Calculated properties

| formula | space group | system | method | result | measured |
|---|---|---|---|---|---|
| α-Cl2Mg | R-3m, rhombohedral | - | PBE+D3(BJ) | average volume per atom 22.1 Å3/atom | volume = 21.88 Å³/atom (diffraction) |
| Al2LaLuO6 | R32, rhombohedral | on the lattice of LaScAl2O6 | PBE | avg. NN distance r_NN 1.983 Å | - |
| Ag2Cl6CsLi | I-4m2, tetragonal | at 1.5 GPa | PET-OMat-S (machine-learned potential) | average volume per atom 26.0 Å3/atom | - |
| NaTlO | P63mc | +1% biaxial strain in the (0001) plane, other dimensions held | r2SCAN | electron band mass 0.29 mₑ | - |